{"compound": "ordered Zr0.75Ti0.25O2", "space_group": "No. 121", "system": "Hf-on-Zr substitution (Hf_Zr) (4-fold site), 1 in 12", "method": "HSE06", "computed largest energy gap near the Fermi level [eV]": 5.061, "computed gap between the highest occupied and lowest unoccupied levels [eV]": 5.061}
{"compound": "WGe2 (tungsten digermanide)", "space_group": "No. 139", "system": "(110) facet, 9.5 Å film", "method": "GGA-PBE", "DOS near E_F (about ±0.2 eV) [states/eV per atom]": 0.688}
{"compound": "ordered MgAl0.5In0.5", "space_group": "No. 10", "system": "neutral Al monovacancy (V_Al), 32-atom cell, from the pure elements", "method": "LDA", "remark": "doubtful: it includes the strain energy of another functional's geometry", "formation energy E_f [eV]": 0.59}
{"compound": "SnGe3TeSe3", "space_group": "No. 6", "method": "HSE06", "computed E_gap [eV]": 1.03}
{"compound": "Co4HfZrSi4(010) slab", "space_group": "No. 12", "system": "5.5 Å film", "method": "r²SCAN", "DOS near E_F (about ±0.2 eV) [states/eV per atom]": 0.926}
{"compound": "Sb2STe2", "space_group": "No. 12", "system": "Bi-on-Te substitution (Bi_Te) (2-fold site), 12.5% Bi", "method": "SCAN", "DOS near E_F (about ±0.4 eV) [states/eV per atom]": 0.151}
{"compound": "NbMoIr2Si2", "space_group": "No. 26", "method": "SevenNet-l3i5 (machine-learned potential)", "elastic-constant Debye temperature T_D [K]": 318.5}
{"compound": "Te (tellurium)", "system": "(0001) film, about 12 Å thick, with S for the outermost Te", "method": "HSE03", "computed E_gap [eV]": 0.00}
{"compound": "Cu3Al", "space_group": "Pmmn", "system": "(100) surface, 4.2 Å film", "method": "r²SCAN", "average nearest-neighbor distance ⟨d_NN⟩ [Å]": 2.562, "extent of the slab's atomic coordinates along the surface normal [Å]": 2.165, "shortest interatomic distance [Å]": 2.557}
{"compound": "fcc calcium metal(110) slab", "space_group": "No. 225", "system": "5.8 Å film", "method": "WC", "computed E_gap [eV]": 0.00, "measured": "bulk Ca (Fm-3m): band gap = 0 eV (a metal, no gap)"}
{"compound": "hcp hafnium metal(0001) slab", "system": "7.6 Å film", "method": "WC", "remark": "doubtful: it includes the strain energy of another functional's geometry", "surface energy [J/m^2]": 1.92}
{"compound": "MoPO5", "space_group": "P4/n", "method": "GGA-PBE", "largest single-site spin moment (m_max) [Bohr magnetons]": 0.952}